Computed values

BaHfO6SrTi (space group Pmm2) by vdW-DF2 -> volume 14.4 Å³/atom
BaO4Sn3, sheet by PBEsol (remark: doubtful) -> electron affinity 3.48 eV
HfMn6Sn6 (space group P6/mmm), +1.5% uniaxial strain along [0001] by PET-OMat-S (machine-learned potential) -> energy relative to the unstrained cell 2.289 meV/atom, uniaxial stress, positive in tension 2.722 GPa
HfO5W (space group Pm) by PBEsol -> shortest distance from O to its first shell of neighbours 1.792 Å, longest distance from O to its first shell of neighbours 2.139 Å
Cd4S4SeSn (space group I-4m2) by LDA -> energy of formation -0.52 eV/atom
SSeSn, sheet, +1.5% biaxial strain in its plane by PBE+D3 (remark: doubtful) -> electron affinity 5.24 eV
CHf2MoN2 (space group Imm2) by PET-OMat-S (machine-learned potential) (remark: without LO-TO splitting) -> top optical phonon 659 cm-1
14H-carborundum by PBEsol -> volume 10.4 Å³/atom; vs lab value: volume 10.35 Å³/atom (diffraction)
Ba3Hf2ZrO9 (space group P-3m1) by MACE-MPA-0 (machine-learned potential) -> bulk modulus 156 GPa
CaCdO6Si2 (space group C2/c) by SevenNet-l3i5 (machine-learned potential) -> volume 12.7 Å³/atom
Ga2InO6Sc (space group R3), +2.4% biaxial strain in the (0001) plane, other dimensions held by PBE -> energy relative to the unstrained cell 16.58 meV/atom, mean in-plane stress, positive in tension 9.659 GPa
CaS2Sn (space group Cmmm) by LDA (remark: doubtful: it includes the strain energy of another functional's geometry) -> energy of formation -1.43 eV/atom